DFT results

Formula  Symmetry  Theory  Result  measured
SrThF6  Fm-3m  HSE06  theoretical direct gap E_g^dir 8.76 eV; theoretical band gap with SOC 8.38 eV; theoretical direct band gap with SOC 8.43 eV  -
Li4Br3F  Pmn21  r2SCAN  theoretical direct gap E_g^dir 5.45 eV  -
B1 strontium telluride  -  GW (G0W0 from r2SCAN)  theoretical direct gap E_g^dir 4.11 eV; QP renormalization factor Z_VBM 0.79; quasiparticle renormalization factor Z at the CBM 0.81; theoretical band gap with SOC 3.03 eV; theoretical direct band gap with SOC 3.87 eV  smallest direct gap = 3.6 eV (optical spectroscopy)
KInZrCl6  #163  HSE06  theoretical direct gap E_g^dir 3.26 eV; theoretical band gap with SOC 3.07 eV  -
PbCl2-type barium bromide chloride  #62  HSE06  theoretical direct gap E_g^dir 6.03 eV; theoretical band gap with SOC 5.89 eV  -
RbPaSe2S  #123  HSE06  theoretical direct gap E_g^dir 1.59 eV; theoretical band gap with SOC 1.33 eV; theoretical direct band gap with SOC 1.33 eV  -
C24H30N6O6S4  #2  r2SCAN+rVV10  theoretical direct gap E_g^dir 2.92 eV  -
Li2GeAs2  P21/c  HSE06  theoretical direct gap E_g^dir 1.32 eV; theoretical band gap with SOC 1.25 eV  -
Na2CaFeCl6  P1  HSE06  theoretical direct gap E_g^dir 4.02 eV  -
ZnGaPS  #160  GW (G0W0 from r2SCAN)  theoretical direct gap E_g^dir 3.04 eV; QP renormalization factor Z_VBM 0.78; quasiparticle renormalization factor Z at the CBM 0.80; theoretical band gap with SOC 3.00 eV; theoretical direct band gap with SOC 3.02 eV  -
Rb3Zn2VF9  #164  HSE06  theoretical direct gap E_g^dir 3.07 eV  -
Ba3UTe7  #44  HSE06  theoretical direct gap E_g^dir 0.65 eV  -
Li3Sr2TaN4  #58  HSE06  theoretical direct gap E_g^dir 3.16 eV; theoretical band gap with SOC 3.16 eV; theoretical direct band gap with SOC 3.16 eV  -
SrSnF6  R-3  HSE06  theoretical direct gap E_g^dir 7.66 eV; theoretical band gap with SOC 7.61 eV; theoretical direct band gap with SOC 7.64 eV  -
Sr2Mn2O4Te  #62  HSE06  theoretical direct gap E_g^dir 2.53 eV; theoretical band gap with SOC 2.51 eV  -
SrIn2Se4  #70  HSE06  theoretical direct gap E_g^dir 2.55 eV; theoretical band gap with SOC 2.45 eV  -
PdTeO3  #11  HSE06  theoretical direct gap E_g^dir 2.47 eV; theoretical band gap with SOC 2.02 eV; theoretical direct band gap with SOC 2.43 eV  -
KLaSiS4  #4  HSE06  theoretical direct gap E_g^dir 3.70 eV; theoretical band gap with SOC 3.62 eV  -
C16H12N6Pd  P21/c  HSE06  theoretical direct gap E_g^dir 3.31 eV; theoretical band gap with SOC 3.28 eV  -
AcMg2NbN4  #31  HSE06  theoretical direct gap E_g^dir 3.28 eV; theoretical band gap with SOC 2.98 eV; theoretical direct band gap with SOC 3.16 eV  -
Rb2PuI6  #2  HSE06  theoretical direct gap E_g^dir 1.52 eV  -
HgP2  #96  HSE06  theoretical direct gap E_g^dir 1.91 eV; theoretical band gap with SOC 1.80 eV; theoretical direct band gap with SOC 1.92 eV  -
Ba4RhNBr2  P2/m  HSE06  theoretical direct gap E_g^dir 1.26 eV; theoretical band gap with SOC 0.69 eV  -
SrCa2As2  P-3m1  HSE06  theoretical direct gap E_g^dir 2.43 eV; theoretical band gap with SOC 2.14 eV  -